Calculations on orthorhombic Cd3SeTe2 in C222 with DFT-HSE06 yield a calculated widest gap near the Fermi level of 1.383 eV and a calculated gap between filled and empty levels of 1.383 eV.

With B3LYP, we obtain for a neutral arsenic antisite on the gallium site (AsGa) (site 1 of 3) in rhombohedral Ga3Al4P4As3 in R3m (cell size N_atoms = 42) a calculated widest gap near the Fermi level of 1.254 eV and a calculated gap between filled and empty levels of 1.254 eV.

Calculations on monoclinic ordered InTe0.25S0.75 in Pm with DFT-PBEsol yield a calculated widest gap near the Fermi level of 0.449 eV and a calculated gap between filled and empty levels of 0.449 eV.

With evGW@r2SCAN, we obtain for a neutral Mn vacancy (site 1 of 3) in Mn3WO6 in R3 (40-atom cell) a calculated widest gap near the Fermi level of 3.669 eV and a calculated gap between filled and empty levels of 3.669 eV.

With DFT-HSE06, we obtain for triclinic Na2MgH4Se2O10 in P-1 a calculated widest gap near the Fermi level of 5.970 eV and a calculated gap between filled and empty levels of 5.970 eV.

With DFT-HSE06, we obtain for a neutral ruthenium monovacancy (VRu) in tetragonal Ba2RuN2 in I4/mmm (cell size N_atoms = 25) a calculated widest gap near the Fermi level of 1.117 eV and a calculated gap between filled and empty levels of 0.000 eV.

Calculations on monoclinic In4AlPAs4 in Cm with HSE06@PBE yield a calculated widest gap near the Fermi level of 0.937 eV and a calculated gap between filled and empty levels of 0.937 eV.

Calculations on Ga2Al5P4As3 in P1 with DFT-HSE06 yield a calculated widest gap near the Fermi level of 2.094 eV and a calculated gap between filled and empty levels of 2.094 eV.

With vdW-DF2, we obtain for aluminum at the cadmium position (AlCd) (site 3 of 4) in monoclinic Cd4ZnSeTe4 in Cm (doped with 12.5% aluminum) a calculated widest gap near the Fermi level of 0.408 eV and a calculated gap between filled and empty levels of 0.000 eV.

With GFN1-xTB (tight binding), we obtain for a neutral C-on-Sn antisite in SnSi5C6 in Pmm2 (72-atom cell) a calculated widest gap near the Fermi level of 1.818 eV and a calculated gap between filled and empty levels of 1.818 eV.

Calculations on FrSbO3 in P-1 with DFT-HSE06 yield a calculated widest gap near the Fermi level of 3.894 eV and a calculated gap between filled and empty levels of 3.894 eV.

With DFT-PBEsol, we obtain for niobium at the zinc position (NbZn) in cubic ZnO2 (1 of 8 replaced) a calculated widest gap near the Fermi level of 1.696 eV and a calculated gap between filled and empty levels of 0.000 eV. As measured, ZnO2 (Pa-3) has a band gap of 4.6 eV (nanostructure, optical absorption).